DFT results

Li<sub>3</sub>As (trilithium arsenide) (Fm-3m, No. 225) by DFT (PBEsol) => volume per atom 14.0 Å³/atom; vs experiment: Li3As (P63/mmc): volume 16.27 Å³/atom (diffraction)
8H-carborundum, under biaxial strain of +1% in the (0001) plane by PET-OMAD-S (machine-learned potential) => strain energy E<sub>s</sub> 3.590 meV/atom, mean biaxial stress (tension positive) 5.455 GPa
Cd3Zn2Se5 (R3m) by DFT (PBEsol) => volume per atom 25.8 Å³/atom
RuCo3Si4 (R3), +1% biaxial strain in the (0001) plane by DFT (PBE) => a-axis lattice constant 6.446 angstrom, lattice constant c 7.809 angstrom, theoretical density 6.917 g/cm³, mean nearest-neighbor separation 2.326 angstrom, minimum distance from Co to its nearest neighbors 2.303 angstrom, longest Co bond length in the first coordination shell 2.828 angstrom
TiSiO<sub>4</sub> (titanium orthosilicate) (Cmmm, No. 65), under biaxial strain of +0.5% in the (001) plane by hybrid DFT (HSE06) => computed E<sub>g</sub> (direct) 2.662 eV
cubic MgPb<sub>2</sub>TeO<sub>6</sub>, under biaxial strain of +1% in the (001) plane by DFT (r2SCAN) => wavenumber of the lowest-lying optical phonon at the Brillouin zone centre (negative if imaginary) -105.0 cm⁻¹
PdNiGe<sub>2</sub> (P2<sub>1</sub>/m, No. 11), under biaxial strain of +1.5% in the (010) plane by DFT (PBE) => N(E) within ~0.2 eV of E<sub>F</sub> 0.357 states/eV per atom, strain energy E<sub>s</sub> 1.798 meV/atom, mean biaxial stress (tension positive) 1.052 GPa
AlCl3 (C2/m) by PBE+D3(BJ) => minimum distance from Cl to its nearest neighbors 2.329 angstrom, longest Cl bond length in the first coordination shell 2.330 angstrom
Ga<sub>2</sub>AlP<sub>3</sub> (Imm2, No. 44) by WC (remark: doubtful: it includes the strain energy of another functional's geometry) => energy difference ΔE with respect to the Cm arrangement having 39% dissimilar-atom pairs 0.934 meV/atom
HfSSe, 2D sheet by HSE06@PBE => electron affinity (EA) 4.67 eV
BiSbSe<sub>2</sub>Te (R3m, No. 160) by DFT-LDA (remark: doubtful: the gap is so narrow that the bands may be inverted) => m<sub>e</sub>* 0.10 mₑ
CaAl<sub>2</sub>ZrO<sub>6</sub> (I-42m, No. 121) by MACE-MPA-0+D3(BJ) (machine-learned potential) => volume per atom 9.9 Å³/atom